First-principles data

formula	symmetry	system	theory	result	expt.
H2SeO4	P212121	-0.5% strain applied along the [010] axis	rev-vdW-DF2	average volume per atom 11.3 Å3/atom	unstrained H2SeO4 (P212121): volume 11.54 Å³/atom (diffraction)
Sc2Ge2Se2S3	P3m1	+0.5% biaxial strain parallel to (0001)	rVV10	strain perpendicular to the (0001) plane -0.346 %	-
gallium telluride	-	2D form	SCAN	average electron effective mass 0.27 m_0	-
Cd2SiMoO7	Cm	-2% strain applied along the [010] axis	PBEsol	average volume per atom 13.6 Å3/atom	-